Computed values

formula, symmetry, system, measured, method, remark, result
monoclinic ReMo3S4Se4, "Pm, #6", -2.4% biaxial strain in the (001) plane, -, r2SCAN+D3(BJ), -, lattice constant a 5.464 Å; lattice constant b 3.146 Å; lattice constant c 12.88 Å; density 6.890 g/cm³; mean distance to the nearest neighbour 2.420 Å; shortest distance from Mo to its first shell of neighbours 2.380 Å
monoclinic In4SiO8, "C2/m, #12", at 3 GPa, -, r²SCAN, -, longest distance from Si to its first shell of neighbours 1.695 Å; change in volume -4.095 %
BaSrTi2O6, I4mm, +2.4% biaxial strain in the (001) plane, -, PBE, -, mean electron effective mass 0.62 electron masses
trigonal BiSnCuAu, "P3m1, #156", -, -, rSCAN, -, volume 22.3 Å³ per atom
orthorhombic K2S, "Pnma, #62", -, K2S (Fm-3m): volume = 33.65 Å³/atom (diffraction), PET-OMAD-S (machine-learned potential), -, volume 29.9 Å³ per atom
Sr3PbF8, Pm-3m, -, -, PBEsol+D3, -, elastic constant C44 30.86 GPa; Poisson's ratio (Hill average) 0.325; longitudinal speed of sound in a polycrystal 4.839 km/s; transverse speed of sound in a polycrystal 2.466 km/s; elastic Debye temperature 327.2 K
monoclinic ordered In0.25Ga0.375Al0.375N, "Pm, #6", +0.5% biaxial strain in the (100) plane, -, LDA, -, mean electron effective mass 0.19 electron masses
trigonal SnAlKO4, "P31c, #159", -, -, r²SCAN, doubtful, hole mass (harmonic mean over directions) 2.897 m_e
monoclinic Zr2PbBaO6, "Cm, #8", -, -, mBJ, doubtful, hole mass (harmonic mean over directions) 1.918 m_e
orthorhombic ZrPbO3, "Pnma, #62", -, -, r²SCAN, doubtful: it includes the strain energy of another functional's geometry, formation energy -2.78 eV per atom
anatase (TiO2), -, -1.6% biaxial strain in the (100) plane, "unstrained TiO2 (anatase, I41/amd): band gap = 3.2 eV", LDA+U, -, calculated band gap 2.31 eV
CdZnSnO4, Pmma, -, -, PBE, -, longest distance from Sn to its first shell of neighbours 2.174 Å
rock-salt AgF, -, -, -, PBE, doubtful, density of states within about 0.2 eV of the Fermi level 0.150 states/eV per atom
PbSnO2S, P4/mmm, -, -, LDA (VWN), doubtful, density of states within about 0.2 eV of the Fermi level 0.089 states/eV per atom
monoclinic Ir3CoSi4, "Pm, #6", -, -, MACE-MPA-0 (machine-learned potential), -, shear modulus (Hill average) 87.88 GPa; Young's modulus (Hill average) 228.1 GPa; Poisson's ratio (Hill average) 0.298; longitudinal speed of sound in a polycrystal 5.208 km/s; transverse speed of sound in a polycrystal 2.794 km/s; elastic Debye temperature 387.4 K
BN, F-43m, -, -, LDA, -, mean electron effective mass 0.38 electron masses
trigonal Zn6S3Se2Te, "P3m1, #156", -, -, Stillinger-Weber (force field), without LO-TO splitting, highest zone-center phonon frequency 450 cm⁻¹
trigonal MoRe2O9, "P-3m1, #164", -, -, PBEsol, -, formation energy -1.78 eV per atom
rhombohedral Nb4HfC5, "R-3m, #166", +1.2% biaxial strain in the (0001) plane, -, PBE, -, lattice constant a 3.232 Å; lattice constant c 38.75 Å; density 8.673 g/cm³; mean distance to the nearest neighbour 2.260 Å; shortest distance from Nb to its first shell of neighbours 2.242 Å; longest distance from Nb to its first shell of neighbours 2.278 Å
monoclinic CoMn3B4, "Pm, #6", -, -, PET-OMat-S (machine-learned potential), -, shear modulus (Hill average) 158.2 GPa; Young's modulus (Hill average) 391.5 GPa; Poisson's ratio (Hill average) 0.237; longitudinal speed of sound in a polycrystal 8.248 km/s; transverse speed of sound in a polycrystal 4.840 km/s; elastic Debye temperature 792.0 K
monoclinic In, "C2/m, #12", -, -, PBE, -, density of states within about 0.4 eV of the Fermi level 0.497 states/eV per atom; highest zone-centre vibration of the computed cell 110.6 cm⁻¹
Sc8AlInN10, R-3m, at 12 GPa, -, PBE, -, calculated band gap 0.22 eV
Hg2SSe, P3m1, -, -, LDA, -, bulk modulus 60 GPa
hexagonal BeZrSi, "P63/mmc, #194", "-3% biaxial strain in the (11-20) plane, other dimensions held", -, LDA, -, "energy relative to the unstrained cell 32.19 meV/atom; mean in-plane stress, positive in tension -13.18 GPa"